When potassium rhodium ruthenium chloride (KRhRuCl$_6$) (space group #149) is calculated with r²SCAN+rVV10 shifted to the HSE06 gap, the static refractive index n(0) is 2.16, the electronic contribution to the dielectric constant is 4.69, the RI at 589 nm is 3.67, the optical anisotropy Δn in the long-wavelength limit is 0.360, the birefringence at 589 nm is 1.980 and the photon energy at which the direct absorption coefficient reaches 1 μm⁻¹ is 2.10 eV.

We ran r²SCAN+rVV10 on palladium rhodium selenide (Pd$_2$RhSe$_6$) (space group #12) and found that its density of states at the Fermi level is 0.25 per eV per atom.

When potassium palladium selenide (K$_2$PdSe$_2$) (space group #71) is calculated with r²SCAN+rVV10, the energy spacing of the two uppermost valence bands is 0.09 eV.

When potassium gallium fluoride (KGaF$_4$) (space group #63) is calculated with r²SCAN, the V/N is 15 Å3/atom. As measured, KGaF4 (Pnma) has a volume of 14.56 Å³/atom (diffraction).

When tantalum niobium tungsten selenide (TaNb$_2$WSe$_8$) (space group #44) is calculated with HSE, the maximum absolute local magnetic moment on Nb (atomic-sphere integration) is 0.56 μB, the maximum absolute local magnetic moment on W (atomic-sphere integration) is 0.25 μB and the maximum absolute local magnetic moment on Ta (atomic-sphere integration) is 0.23 μB.

When leiteite (ZnAs$_2$O$_4$) is calculated with r²SCAN+rVV10, the O 2p electron count per atom (filled states) is 5.1 and the occupied O 2p band center relative to the valence band maximum is -3.27 eV.

We ran r²SCAN + SOC on the V-Pd-Ag compound VPd$_{14}$Ag (space group #123) and found that its magnetocrystalline anisotropy constant is 0.28 MJ/m³ and its magnetic anisotropy energy (MAE) is 0.42 meV per magnetic atom.

We ran r²SCAN+U+rVV10 on cobalt chromium iodide (CoCrI$_6$) (space group #15) and found that its NN Cr–I separation is 2.73 Å and its NN Co–I separation is 2.76 Å.

When AgSbS$_2$ (space group #43) is calculated with r²SCAN, the enthalpy of formation is -0.2 eV/atom. When AgSbS2 (phase not stated) is measured, the formation enthalpy is -103 kJ/mol (298 K, EMF).

When dellaite (Ca$_6$Si$_3$O$_{13}$H$_2$) is calculated with r²SCAN, the energy spacing of the two uppermost valence bands is 0.01 eV.

When cesium silver iridium fluoride (Cs$_2$AgIrF$_6$) (space group #225) is calculated with HSE, the calculated bandgap is 3.6 eV.

We ran r²SCAN on yttrium titanium cobalt nitride (Y$_2$Ti$_4$Co$_3$N$_3$) (space group #15) and found that its N 2p electron count per atom (filled states) is 4.1 and its occupied N 2p band center relative to the Fermi level is -4.88 eV.

We ran r²SCAN on 119Sn Mössbauer spectroscopy of titanium tin oxide (TiSn$_9$O$_{20}$) (space group #12) and found that its average isomer shift relative to CaSnO$_3$ or SnO$_2$ is 0.04 mm/s.

When the Mg-Ti-Ta compound MgTi$_2$Ta (space group #123) is calculated with r²SCAN, the Ti spin moment magnitude (with SOC) is 0.66 μB.

When WMoTe2Se2 (space group P-6m2) is calculated with r²SCAN+rVV10, the Te 5p electron count per atom (filled states) is 4.0, the occupied Te 5p band center relative to the valence band maximum is -3.09 eV, the Se 4p electron count per atom (filled states) is 4.3 and the occupied Se 4p band center relative to the valence band maximum is -3.87 eV.

When NaCrP2S6 (space group P21/c) is calculated with r²SCAN, the elastic constant C$_{44}$ is 21.6 GPa, the elastic constant C$_{55}$ is 5.7 GPa, the elastic constant C$_{66}$ is 2.5 GPa, the elastic constant C$_{15}$ is -2.7 GPa, the elastic constant C$_{25}$ is -3.6 GPa and the elastic constant C$_{35}$ is -4.3 GPa.

We ran r²SCAN+rVV10 shifted to the HSE06 gap on Cs4La3NpS8 (space group R-3m) and found that its real part of the refractive index at 589 nm with the electric field perpendicular to c is 2.44 and its n (E ∥ c, λ = 589 nm) is 2.16.

We ran r²SCAN on the Sr-Mg-Al compound Sr$_6$MgAl (space group #139) and found that its Sr 4d PDOS at E$_F$ (states/eV/Sr atom) is 0.63 and its Al 3p PDOS at E$_F$ (states/eV/Al atom) is 0.80.

When PrP$_3$O$_9$ (space group #20) is calculated with r²SCAN (remark: 4f levels left out), the dE_g/dP is 45.7 meV/GPa, the calculated hydrostatic deformation potential of the gap (dE_g/dlnV) is -3.31 eV, the calculated change in the smallest direct energy gap per unit volumetric strain is -3.29 eV and the B is 72.3 GPa.

When LaSnGe2 (space group P4/mmm) is calculated with r²SCAN, the NN La–Ge separation is 3.19 Å and the NN Sn–Ge separation is 3.19 Å.

When C$_{14}$H$_{18}$Cl$_2$N$_2$O$_2$ (space group #2) is calculated with r²SCAN+rVV10 shifted to the HSE06 gap, the static refractive index n(0) is 1.79, the electronic contribution to the dielectric constant is 3.21, the RI at 589 nm is 1.85, the optical anisotropy Δn in the long-wavelength limit is 0.382, the birefringence at 589 nm is 0.460 and the Abbe no. is 17.

We ran r²SCAN on the Nb-Ru-Au compound NbRu$_2$Au (space group #123) and found that its N(E$_F$) including spin-orbit coupling is 0.52 per eV per atom.

We ran r²SCAN on FrAsO$_2$ (space group #57) and found that its E above hull is 7 meV/atom, its volumetric mass density is 5.62 g/cm³ and its formation energy with SOC is -1.565 eV/atom.

We ran r²SCAN+rVV10 on Cs6Cl5F (space group C2/m) and found that its NN Cs–F separation is 3.11 Å and its NN Cs–Cl separation is 3.37 Å.